NiAgBi2 (P-3m1, trigonal) by the RPA on the bulk modulus (on r2SCAN's orbitals) => B_RPA 78.3 GPa
CrB4 (Pnnm, orthorhombic) by the RPA on the bulk modulus (on r2SCAN's orbitals) => B_RPA 253 GPa [observed: bulk modulus = 232 GPa]
Nb3N2 (Immm, orthorhombic) by the RPA on the bulk modulus (on r2SCAN's orbitals) => B_RPA 276 GPa
SrNi4Sn2 (I4/mcm) by the RPA on the bulk modulus (on r2SCAN's orbitals) => B_RPA 108.3 GPa